First-principles data

## ZrSrSe<sub>3</sub> (space group Pnma, #62), temperature: 300
HSE06 results
lattice thermal conductivity in its best direction at 300 K by the Boltzmann equation in HSE06: 2.40 W/(m K)
mean lattice thermal conductivity with one isotope of each element at 300 K by the Boltzmann equation in HSE06: 1.39 W/(m K)
share of the heat-carrying phonons' scattering that is by four-phonon collisions at 300 K by the Boltzmann equation in HSE06: 10.1 %
free path beyond which half of the heat is carried at 300 K by the Boltzmann equation in HSE06: 7.1 nm
lattice thermal conductivity along a at 300 K by the Boltzmann equation in HSE06: 0.92 W/(m K)
lattice thermal conductivity along b at 300 K by the Boltzmann equation in HSE06: 2.40 W/(m K)

## Hf<sub>3</sub>ON (space group R3c, #161)
r2SCAN results
density: 13.57 g/cm³
energy above competing phases: 103 meV/atom
cohesive energy: 7.21 eV/atom
states at Fermi level: 0.41 per eV per atom

## PdMoTi<sub>2</sub> (space group P4/mmm, #123)
r2SCAN results
shear modulus: 49 GPa
Young's modulus: 135 GPa

## YNdBr<sub>3</sub> (space group C2/m, #12)
r2SCAN+rVV10 results
density: 5.09 g/cm³
energy above competing phases: -1 meV/atom

## SnZnZr<sub>6</sub> (space group Pm-3, #200)
r2SCAN results
computed band gap: 0.00 eV

## perovskite SrIrO3 (space group Pnma), (011) surface
r2SCAN results
work function: 3.87 eV
lab value: SrIrO3 (orthorhombic perovskite, Pnma): work function 5.3 eV (film, XPS secondary electron cut-off)

## AlZrAu<sub>2</sub> (space group Fm-3m, #225)
r2SCAN results
lowest optical vibration at Γ: 82 cm⁻¹
highest vibration at Γ, without the longitudinal shift: 197 cm⁻¹

## BaCaMgP2 (space group P3m1), temperature: 300
r2SCAN results
lattice thermal conductivity along c at 300 K by the Boltzmann equation in r2SCAN: 2.51 W/(m K)